Calculated properties

According to SevenNet-0 (machine-learned potential), CoNiCu (I4mm) has a bulk modulus of 201 GPa.
At the HISS level, germanium diselenide (GeSe2) (No. 141) shows a lowest optical phonon at the zone centre (negative if imaginary) of -114.5 cm⁻¹.
According to LDA, cubic cesium cadmium chloride (No. 221) has a computed smallest direct gap of 2.339 eV. Experiment gives CsCdCl3 (P63/mmc) an optical gap of 4.75 eV (optical absorption).
According to GGA-PBEsol, zinc-blende GaSb (F-43m) has a volume of 28.5 Å³/atom.